Simulation summary

- Si8CGe7 [Amm2], -1% [100] uniaxial strain: GFN1-xTB (tight binding) cell volume per atom 21.1 Å³/atom
- Ti2Nb3N5 [P-6m2]: DFT-PBE cell volume per atom 10.5 Å³/atom
- Tl3PBr6 [Fm-3m], pressure: 0.5 GPa: DFT (LDA) cell volume per atom 31.3 Å³/atom
- Zr3V2N5 [Immm]: MACE-MPA-0 (machine-learned potential) cell volume per atom 11.1 Å³/atom
- Ti4Si3Ge [P2/m], -1.2% biaxial strain in the (001) plane: PET-OMat-S (machine-learned potential) cell volume per atom 14.9 Å³/atom
- PbSc4Te7 [P-3m1]: rev-vdW-DF2 cell volume per atom 30.6 Å³/atom
- CdHgS2 [P3m1], +1% uniaxial strain along [0001]: PET-MAD-S 1.6 (machine-learned potential) cell volume per atom 25.9 Å³/atom
- O3-NaVS2: PET-OMat-S (machine-learned potential) (remark: not the ground state) cell volume per atom 18.3 Å³/atom [measured: NaVS2 (R3m): volume 16.98 Å³/atom (diffraction)]
- HfSi3C2Ge2 [P3m1], pressure: 6 GPa: DFT-PBE cell volume per atom 14.6 Å³/atom
- TiZrO4 [I41/a]: rigid-ion Morse (force field) cell volume per atom 11.0 Å³/atom
- ZrTi3Si4 [P21/m]: DFT-PBEsol cell volume per atom 15.3 Å³/atom
- Pb2SSe [R-3m], biaxial ε_∥ = +3%, (0001) plane: PET-MAD-S 1.6 (machine-learned potential) cell volume per atom 28.8 Å³/atom